{"compound": "TaSeS", "space_group": "Cm", "method": "HSE06+D3(BJ)", "V/N [A^3/atom]": 19}
{"compound": "BaSiGe", "space_group": "P2/m", "system": "1 + 1 superlattice", "method": "SevenNet-l3i5 (machine-learned potential)", "V/N [A^3/atom]": 28}
{"compound": "A15 Nb3Pt", "method": "GGA-PBEsol", "V/N [A^3/atom]": 17, "measured": "volume 16.96 Å³/atom (diffraction)"}
{"compound": "SnPbBi2O4Cl2", "space_group": "Amm2", "method": "LAK", "V/N [A^3/atom]": 20}
{"compound": "YLu", "space_group": "P-6m2", "system": "3 + 3 superlattice", "method": "SevenNet-0 (machine-learned potential)", "remark": "doubtful: it relaxed to a cell whose proportions differ from the given one's by over 8%", "V/N [A^3/atom]": 31}
{"compound": "Fe3Co3Ni2", "space_group": "P2/m", "system": "1 + 1 superlattice", "method": "GGA-PBEsol", "V/N [A^3/atom]": 11}
{"compound": "KNaCu2TeSe", "space_group": "P-3m1", "system": "2 + 2 superlattice", "method": "GGA-PBEsol", "V/N [A^3/atom]": 24}
{"compound": "Fe3CuBi4Te4", "space_group": "Pm", "method": "SevenNet-0 (machine-learned potential)", "remark": "not the ground state; doubtful: it relaxed to a cell whose proportions differ from the given one's by over 8%", "V/N [A^3/atom]": 32}
{"compound": "LaAlTeSe", "space_group": "Pm", "system": "1 + 1 superlattice", "method": "GGA-PBEsol", "V/N [A^3/atom]": 27}
{"compound": "MnAlB", "space_group": "C2/m", "method": "PET-OMat-S (machine-learned potential)", "V/N [A^3/atom]": 10}
{"compound": "Zr4Co3Ga", "space_group": "P4/mmm", "method": "GGA-PBEsol", "V/N [A^3/atom]": 16}
{"compound": "Hf2Ni8AgHg", "space_group": "P-4m2", "system": "1 + 1 superlattice", "method": "HSE", "V/N [A^3/atom]": 13}
{"compound": "TaNbMn2Ni4", "space_group": "P4/mmm", "system": "1 + 1 superlattice", "method": "PET-OMat-S (machine-learned potential)", "V/N [A^3/atom]": 13}
{"compound": "NaCl-type mercury selenide", "method": "LDA", "V/N [A^3/atom]": 22, "measured": "HgSe (F-43m): volume 28.07 Å³/atom (diffraction)"}
{"compound": "SrMgSb", "space_group": "I4/mmm", "method": "GGA-PBEsol", "V/N [A^3/atom]": 29}
{"compound": "SrCaAg2AsP", "space_group": "P-3m1", "system": "2 + 2 superlattice", "method": "GGA-PBEsol", "V/N [A^3/atom]": 22}
{"compound": "TaMoVCrC2", "space_group": "Pm", "system": "1 + 1 superlattice", "method": "r²SCAN", "V/N [A^3/atom]": 12}
{"compound": "Al2AsP", "space_group": "P-3m1", "system": "2 + 2 superlattice", "method": "GFN1-xTB (tight binding)", "V/N [A^3/atom]": 17}
{"compound": "Ta2WAl", "space_group": "P4/mmm", "method": "r2SCAN+SOC", "V/N [A^3/atom]": 17}
{"compound": "ZrNbVMn", "space_group": "Pmma", "system": "2 + 2 superlattice", "method": "BEEF-vdW", "V/N [A^3/atom]": 16}
{"compound": "Co2PtAl3", "space_group": "P4/mmm", "method": "SevenNet-0 (machine-learned potential)", "remark": "doubtful: it relaxed to a cell whose proportions differ from the given one's by over 8%", "V/N [A^3/atom]": 13}
{"compound": "LaBrClI", "space_group": "P-1", "system": "2 + 2 superlattice", "method": "r²SCAN", "V/N [A^3/atom]": 32}
{"compound": "ZnSbP", "space_group": "R3m", "method": "r²SCAN", "V/N [A^3/atom]": 20}
{"compound": "ZnInPO", "space_group": "Pmc2_1", "method": "r²SCAN", "V/N [A^3/atom]": 18}
{"compound": "chalcopyrite zinc tin antimonide", "method": "r²SCAN", "V/N [A^3/atom]": 32}
{"compound": "TiNiPt2Al2", "space_group": "Amm2", "method": "PET-OMat-S (machine-learned potential)", "V/N [A^3/atom]": 14}
{"compound": "SrCaO2", "space_group": "R-3m", "system": "2 + 2 superlattice", "method": "rigid-ion Morse (force field)", "V/N [A^3/atom]": 15}
{"compound": "Fe6ScAlN", "space_group": "P4mm", "system": "1 + 1 superlattice", "method": "MACE-MPA-0 (machine-learned potential)", "remark": "doubtful: it relaxed to a cell whose proportions differ from the given one's by over 8%", "V/N [A^3/atom]": 12}
{"compound": "SrCdSb2", "space_group": "P4/nmm", "method": "PBEsol+D3(BJ)", "V/N [A^3/atom]": 27}
{"compound": "FeRuP2", "space_group": "Imm2", "method": "GGA-PBEsol", "V/N [A^3/atom]": 12}
{"compound": "Co2Al2SiGe", "space_group": "P4mm", "system": "1 + 1 superlattice", "method": "GGA-PBEsol", "V/N [A^3/atom]": 13}
{"compound": "YLuBiO2", "space_group": "Cmmm", "system": "1 + 1 superlattice", "method": "LAK", "V/N [A^3/atom]": 21}